Calculated properties

Formula; Symmetry; Case; Theory; Result; measured
Al3IrNiPt; P4mm, No. 99; -; GGA-PBEsol; "lattice constant a 2.933 Å; lattice constant c 9.169 Å; density 11.09 g/cm³; mean distance to the nearest neighbour 2.548 Å"; -
HgS; Cmc21; -; GGA-PBEsol; "lattice constant a 4.168 Å; lattice constant b 7.214 Å; lattice constant c 6.794 Å; density 7.564 g/cm³; mean distance to the nearest neighbour 2.547 Å; mean distance from Hg to its 4 nearest neighbours 2.550 Å"; HgS (red, hexagonal, P3121): density 8.17 g/cm³ (298 K)
Pd2Si2Y; I4/mmm, No. 139; -; GGA-PBEsol; "lattice constant a 4.095 Å; lattice constant c 9.921 Å; density 7.147 g/cm³; mean distance to the nearest neighbour 2.525 Å"; a = 4.128, c = 9.857 Å (powder, X-ray diffraction)
IIn; Cmcm, No. 63; 3 GPa; GGA-PBEsol; "lattice constant a 4.602 Å; lattice constant b 12.04 Å; lattice constant c 4.505 Å; density 6.432 g/cm³; mean distance to the nearest neighbour 3.136 Å; shortest distance from I to its first shell of neighbours 3.136 Å"; "IIn (Cmcm): a = 4.75, b = 12.76, c = 4.91 Å (diffraction, on the paper's own axes); IIn (orthorhombic, Cmcm) at ambient pressure: density 5.32 g/cm³ (298 K)"
hexagonal MoP; -; 4 GPa; GGA-PBEsol; "lattice constant a 3.186 Å; lattice constant c 3.161 Å; density 7.583 g/cm³; mean distance to the nearest neighbour 2.425 Å; shortest distance from Mo to its first shell of neighbours 2.425 Å; longest distance from Mo to its first shell of neighbours 2.425 Å"; "MoP (P-6m2) at ambient pressure: density 7.34 g/cm³; MoP (WC type, P-6m2) at ambient pressure: a = 3.223, c = 3.191 Å"
TiMoN2; P-6m2; -; GGA-PBEsol; "lattice constant a 2.839 Å; lattice constant c 5.525 Å; density 7.399 g/cm³; mean distance to the nearest neighbour 2.135 Å"; -
KF; Fm-3m; at 3 GPa; GGA-PBEsol; "lattice constant a 5.171 Å; density 2.790 g/cm³; mean distance to the nearest neighbour 2.586 Å; shortest distance from F to its first shell of neighbours 2.586 Å; longest distance from F to its first shell of neighbours 2.586 Å; change in volume -7.088 %"; "KF (NaCl structure, Fm-3m) at ambient pressure: a = 5.344 Å (298 K); KF (carobbiite, Fm-3m) at ambient pressure: density 2.48 g/cm³"
Nb; -; -; GGA-PBEsol; "lattice constant a 3.270 Å; density 8.823 g/cm³; mean distance to the nearest neighbour 2.832 Å; mean distance from Nb to its 8 nearest neighbours 2.832 Å"; a = 3.3 Å (293 K, X-ray diffraction), density 8.58 g/cm³ (bcc, 293 K, X-ray diffraction)
InN3ScY; I4mm, No. 107; -; r²SCAN; "lattice constant a 3.333 Å; lattice constant c 14.06 Å; density 6.179 g/cm³; mean distance to the nearest neighbour 2.275 Å"; -
CdCl2; R-3m, No. 166; -; PBE+D3(BJ); "lattice constant a 3.864 Å; lattice constant c 17.56 Å; density 4.021 g/cm³; mean distance to the nearest neighbour 2.657 Å; shortest distance from Cl to its first shell of neighbours 2.657 Å; longest distance from Cl to its first shell of neighbours 2.657 Å"; a = 3.846, c = 17.479 Å, density 4.047 g/cm³ (C19)
C4MoTaW2; Pmm2, No. 25; -; GGA-PBEsol; "lattice constant a 2.920 Å; lattice constant b 5.669 Å; lattice constant c 5.071 Å; density 13.70 g/cm³; mean distance to the nearest neighbour 2.179 Å"; -
InAlPAs; P3m1; +2.4% biaxial strain in the (0001) plane; GGA-PBEsol; "lattice constant a 4.176 Å; lattice constant c 6.616 Å; density 4.116 g/cm³; mean distance to the nearest neighbour 2.457 Å; shortest distance from As to its first shell of neighbours 2.524 Å; longest distance from As to its first shell of neighbours 2.643 Å"; -